Computed values

## WMoSe2Te2 (P3m1), -0.75% uniaxial strain along [11-20]
GW (G0W0@PBE) results
computed band gap: 0.95 eV

## Ga2PN (P-4m2), at 4 GPa
LDA results
computed band gap: 0.00 eV

## GeBi4Te7 (P-3m1)
HSE06 results
computed band gap: 0.75 eV
experiment: band gap 0.21 eV (electrical resistivity)

## Ge2CO6 (C2)
HSE06@PBE results
computed band gap: 5.70 eV

## YbMn2Sb2 (P-3m1), -3% (0001) biaxial strain, out-of-plane dimension fixed
PBEsol results
remark: 4f levels left out
computed band gap: 0.00 eV
experiment: unstrained YbMn2Sb2 (P-3m1): band gap 0.4 eV (single crystal, thermal activation of resistance)

## β-quartz silica, under biaxial strain of +4.5% in the (0001) plane
PBEsol results
computed band gap: 5.31 eV
experiment: unstrained SiO2 (quartz, P3121): band gap 9.0 eV (approximate)

## chromium phosphide (CrP) (I4/mmm)
HSE06 results
computed band gap: 0.00 eV

## rocksalt scandium nitride, under biaxial strain of +3% in the (001) plane
B3LYP results
computed band gap: 1.35 eV
experiment: unstrained ScN (Fm-3m): band gap 0.9 eV

## K2CdSiSe4 (I-4)
PBE results
computed band gap: 1.97 eV

## MoAsI (R3m), +1% uniaxial strain along [1-100]
PBE+D3(BJ) results
computed band gap: 0.00 eV

## MnBi2Te4, freestanding sheet, both in-plane lattice constants changed by +3%
PBE results
computed band gap: 0.55 eV

## LaPt2Si2 (P4/nmm)
optB88-vdW+U results
computed band gap: 0.00 eV
experiment: band gap 0 eV (CaBe2Ge2 type, a metal, no gap)

## Mn3Ga (P2_1/m), under biaxial strain of +0.5% in the (010) plane
PBE results
computed band gap: 0.00 eV
experiment: unstrained Mn3Ga (tetragonal DO22, I4/mmm): band gap 0 eV (a metal, no gap)

## ordered HfGe0.5Si0.5O4 (I-4)
PBE results
computed band gap: 4.40 eV

## ordered W0.75Mo0.25O3 (Pmm2), -2.4% (001) biaxial strain, out-of-plane dimension fixed
HSE06@PBE results
computed band gap: 1.99 eV

## MnSb2Se4 (C2/m), spins antiparallel between neighbouring (001) planes
HSE03 results
computed band gap: 0.90 eV
experiment: MnSb2Se4 (C2/m): band gap 0.31 eV (powder, infrared diffuse reflectance)

## WTaS3Se (P3m1)
r²SCAN results
computed band gap: 0.00 eV

## Mg2CdWSe6 (Imm2)
TPSS results
computed band gap: 0.27 eV

## ScLuAl2O6 (P2_1/c), at 12 GPa
PBEsol results
computed band gap: 2.95 eV

## In4PAs3 (Pmm2), +2.4% biaxial strain in the (001) plane
vdW-DF-cx results
computed band gap: 0.00 eV

## GeSi3O8 (C2), -1.5% uniaxial strain along [010]
HSE06@PBE results
computed band gap: 6.75 eV

## CsAuBr2Cl (Cm), under biaxial strain of +2% in the (100) plane
HSE06@PBE results
computed band gap: 0.86 eV

## HfZrO4 (P-4m2)
GW (G0W0@PBE) results
computed band gap: 5.93 eV

## LuCdGe (P6_3mc)
PBEsol results
computed band gap: 0.00 eV